- BaCa3Zn4 (space group P4/mmm): r2SCAN volume per atom 27 Å³ per atom
- Fe-Ir-Pt compound Fe5IrPt4 (space group Pmmm): r2SCAN volume per atom 14 Å³ per atom
- Cs3KSb2O5 (space group Cm): r²SCAN+rVV10 volume per atom 25 Å³ per atom
- ZnPdCl6 (zinc palladium chloride) (space group P-31c): r²SCAN+rVV10 volume per atom 22 Å³ per atom
- La8P3NTe4 (space group R-3m): r²SCAN+rVV10 volume per atom 29 Å³ per atom
- C6H8N10S2Zn (space group P-1): r²SCAN+rVV10 volume per atom 11 Å³ per atom [observed: volume = 12.25 Å³/atom (295 K, diffraction)]
- La-Mn-Sn compound La4MnSn8 (space group Pmm2): r2SCAN volume per atom 29 Å³ per atom
- K2MgHfTe4 (space group P2/m): r²SCAN+rVV10 volume per atom 32 Å³ per atom
- CsCdP (space group P4/nmm): r²SCAN+rVV10 volume per atom 29 Å³ per atom
- Sr-Au-Ga-Al compound Sr2AuGa4Al3 (space group P-4m2): r2SCAN volume per atom 21 Å³ per atom
- Hg2CdMnO6 (space group P-1): r²SCAN+U volume per atom 15 Å³ per atom
- Ti-Pt compound Ti3Pt (space group Pm-3n): r2SCAN volume per atom 16 Å³ per atom [observed: volume = 15.91 Å³/atom (diffraction)]
- Cs2UIBr5 (space group I4mm): r²SCAN+U volume per atom 41 Å³ per atom
- Sc6AsSe5 (space group C2/m): r2SCAN volume per atom 20 Å³ per atom
- Sc-Rh-Ag-Ga compound Sc4RhAgGa2 (space group R-3m): r2SCAN volume per atom 19 Å³ per atom
- Sr3AsN (space group P21/m): r²SCAN+rVV10 volume per atom 31 Å³ per atom
- CoSiC4O4F3 (space group Cmce): r²SCAN+U+rVV10 volume per atom 15 Å³ per atom [observed: volume = 16.79 Å³/atom (diffraction)]
- NbCrAl (space group Amm2): r2SCAN volume per atom 15 Å³ per atom
- sodium dineptunate (space group P21/c): r2SCAN volume per atom 14 Å³ per atom
- La-Y-Ag compound La2YAg3 (space group P4/mmm): r2SCAN volume per atom 26 Å³ per atom
- MgPd4PtSb (magnesium palladium platinum antimonide) (space group P4/mmm): r2SCAN volume per atom 17 Å³ per atom
- Zr-Pd-Pt compound Zr2PdPt (space group Pmn21): r2SCAN volume per atom 19 Å³ per atom
- ZnBiP14 (zinc bismuth phosphide) (space group Pnma): r2SCAN volume per atom 21 Å³ per atom
- K2NaBrF2 (space group P4/mmm): r2SCAN volume per atom 21 Å³ per atom